## SnW3Se8 (Pmm2)
PBE+D3(BJ) results
D(E) averaged from about 0.4 eV below to about 0.4 eV above EF: 0.243 states/eV per atom

## In8Mn4La (I4/mmm)
PET-OMat-S (machine-learned potential) results
second-order elastic constant C44: 46.53 GPa
isotropic Poisson ratio (VRH): 0.372
vL (polycrystal): 5.176 km/s
transverse acoustic velocity vT in polycrystalline form: 2.335 km/s
Debye characteristic temperature from elastic data: 292.3 K

## In2AlP2As (P3m1)
DFT (PBE) results
calculated bandgap: 0.70 eV

## HfSeTe (P-6m2), ε_biax = -1.5% in the (0001) plane, all other strains zero
rev-vdW-DF2 results
D(E) averaged from about 0.2 eV below to about 0.2 eV above EF: 0.377 states/eV per atom

## In3Ga2P4As (R3m)
DFT (PBE) results
volume: 24.8 Å³ per atom

## VInC2 (R3m)
DFT (PBEsol) results
volume: 13.6 Å³ per atom

## ScB3N4 (C2/m)
r2SCAN+D3(BJ) results
volume: 10.0 Å³ per atom

## Al2SeS, sheet
DFT (PBE) results
valence band maximum below the vacuum level: 6.02 eV

## ordered Ge0.75Si0.25 (R3m)
DFT (PBEsol) results
remark: doubtful: it includes the strain energy of another functional's geometry
formation enthalpy: 0.01 eV atom⁻¹

## IrCoGe2Si2 (R-3m)
RPBE results
volume: 15.8 Å³ per atom

## CuAl2-type RhZr2
DFT (r2SCAN) results
lowest zone-center optical phonon frequency (negative if imaginary): 82.76 cm-1

## ordered Mg0.5Cd0.5Se (P3m1)
HSE06@PBE results
calculated bandgap: 2.10 eV

## B2NP (R3m), (0001) biaxial strain, ε = +1%
HSE03 results
calculated bandgap: 0.91 eV

## InN (F-43m), -2% axial strain in the [111] direction
DFT (LDA) results
ΔE vs. the undeformed cell: 3.983 meV atom⁻¹
applied uniaxial stress (σ > 0 for tension): -4.091 GPa

## Ga2Sc2YN5 (R-3m), in the unit cell of YSc2In2N5
DFT (PBEsol) results
average nearest-neighbor distance: 2.292 Å
average Ga-site bond length (6 nearest neighbors): 2.267 Å

## ordered In0.5Al0.5P0.5Sb0.5 (R3m), (0001) biaxial strain, ε = -2%
r2SCAN+D3(BJ) results
volume: 26.3 Å³ per atom

## CaMg3H8 (Immm)
MACE-MPA-0 (machine-learned potential) results
volume: 11.3 Å³ per atom

## NaSbTe2 (P3m1)
HSE06@PBE results
calculated bandgap: 0.68 eV
observed: NaSbTe2 (alloy, Fm-3m): band gap = 0.47 eV

## ZnNi2Mn (Pmmm)
PBE+rVV10L results
formation enthalpy: -0.16 eV atom⁻¹

## rock-salt TlBr (Fm-3m)
DFT (r2SCAN) results
Voigt–Reuss–Hill shear modulus: 6.47 GPa
E_Hill: 17.48 GPa
second-order elastic constant C11: 44.11 GPa
second-order elastic constant C12: 7.07 GPa
second-order elastic constant C44: 2.61 GPa
observed: TlBr (Pm-3m): shear modulus = 8.7 GPa, Young's modulus = 23 GPa

## cubic double perovskite WZnSr2O6, under 8 GPa
rev-vdW-DF2 results
volume: 12.1 Å³ per atom
observed: WZnSr2O6 (Fm-3m) at ambient pressure: volume = 12.59 Å³/atom (diffraction)

## FeLa2CaO6 (R-3), +0.5% axial strain in the [0001] direction
PET-OMat-S (machine-learned potential) results
volume: 13.4 Å³ per atom

## ordered In0.375Ga0.375Al0.25As (P3m1)
PET-OMat-S (machine-learned potential) results
volume: 25.9 Å³ per atom

## ordered Hg0.5Zn0.5Se0.5Te0.5 (R3m)
DFT (LDA) results
remark: without LO-TO splitting
maximum zone-center phonon frequency (no LO-TO splitting): 182 cm-1

## SnTlF3 (Pm-3m)
SevenNet-l3i5 (machine-learned potential) results
remark: without LO-TO splitting
maximum zone-center phonon frequency (no LO-TO splitting): 157 cm-1

## HfGeO4 (P-4m2), at 4 GPa
DFT (PBE) results
volume: 10.6 Å³ per atom
observed: HfGeO4 (I41/a) at ambient pressure: volume = 10.34 Å³/atom (diffraction)

## MoNb3 (Fm-3m)
DFT (PBEsol) results
calculated bandgap: 0.00 eV

## ordered Ge0.6Si0.4 (R3m), ε_biax = +3% in the (100) plane, all other strains zero
Tersoff (force field) results
ΔE vs. the undeformed cell: 24.09 meV atom⁻¹
avg. in-plane stress (+ = tension): 5.569 GPa

## AgRu (Cmmm)
DFT (PBEsol) results
longest Ru bond length in the first coordination shell: 2.772 Å

## NiO (R-3m), -1.2% axial strain in the [0001] direction
revPBE results
net spin moment: 0.00 μB/atom

## rock-salt KI, under 2 GPa
DFT (PBE) results
calculated minimum direct band gap: 4.195 eV
observed: KI (rocksalt, Fm-3m) at ambient pressure: band gap = 6.0 eV

## MnCdSe2 (R-3m), +1.5% axial strain in the [0001] direction
DFT (PBE) results
cell length a: 3.921 Å
lattice parameter c: 19.77 Å
crystallographic density Dx: 6.157 g/cm^3
average nearest-neighbor distance: 2.765 Å
minimum first-shell coordination distance d_min of Se: 2.728 Å
longest Se bond length in the first coordination shell: 2.875 Å